DFT results

Compound	Space group	Case	Method	Remark	Result	experiment
ordered Hf0.75Zr0.25N	Pm-3m	-	revTPSS	-	formation enthalpy -1.86 eV atom⁻¹	-
Nb4NiSi	P4/mcc	-	PBEsol	-	density of states within about 0.4 eV of the Fermi energy 0.863 states/eV per atom	-
beta-Zr2N2S	-	neutral sulfur vacancy defect, 30-atom supercell, elemental reference states	MACE-MPA-0 (machine-learned potential)	-	ΔE_f 3.37 eV	-
Li2IrGa	F-43m	-	PBEsol	-	average volume per atom 13.0 Å3/atom	Li2IrGa (Fm-3m): volume = 13.77 Å³/atom (diffraction)
LiNi2Tl	P63/mmc	silver at the lithium position, substituted fraction x = 1/6	PET-OMAD-S (machine-learned potential)	-	ΔE_sub 0.78 eV	-
ordered AlP0.25As0.5Sb0.25	R3m	-	PBE	-	m_h* (harmonic average over directions) 0.261 m0; G_Hill 37.59 GPa; isotropic Young's modulus in the Voigt–Reuss–Hill (VRH) scheme 94.37 GPa; elastic stiffness coefficient c11 120.2 GPa; elastic stiffness coefficient c12 38.38 GPa	-
vanadium disilicide	-	(0001)-cut slab, thickness ~8 Å, W replacing the outermost V atoms	r2SCAN	-	WF 4.37 eV	-
Bi3SbSe6	-	neutral bismuth vacancy defect (site 2 of 3) in a sheet, 20-atom simulation cell	PBE+D4	doubtful	WF 6.23 eV	-
ordered InBr0.5I0.5	Amm2	two-dimensional structure, thickness 1 layer	rev-vdW-DF2	-	calculated min. direct gap 1.952 eV	-
PdNi7Ge4Si4	Pm	lead at the germanium position (next to 6 Ni and 2 Si), doped with 25% lead	r2SCAN+rVV10	-	density of states within about 0.4 eV of the Fermi energy 0.319 states/eV per atom	-
ordered Zr0.2Ti0.8N	R-3m	neutral boron interstitial, 40-atom simulation cell	PBEsol	-	maximum atomic displacement in the host lattice 0.449 Å	-
fluorite CdF2	Fm-3m	(111) surface, 15.8 Å film	HSE06@PBE	-	conduction band minimum below the vacuum level 4.93 eV	CdF2 (fluorite, Fm-3m): electron affinity = 4 eV (single crystal, photoemission yield)
VAl3O6	R3	-	PBE	-	a-axis length 4.891 Å; unit cell dimension c 13.30 Å	-
indium monoarsenide	Imm2	neutral indium antisite on the arsenic site, (110)-oriented, in-plane biaxial strain of +2.25%, supercell size 32 atoms	PBE+D4	-	calculated ε(lowest unoccupied) − ε(highest occupied) 0.000 eV	-
2H-gold	-	(0001) face, 21.9 Å thick film	SevenNet-0 (machine-learned potential)	-	surface energy σ 0.69 J m-2	Au (Fm-3m): mean surface energy = 1.41 J/m² (near melting point)
CoAgAl2	P4/mmm	(110) surface, 6.0 Å film	PBEsol	-	WF 4.79 eV	-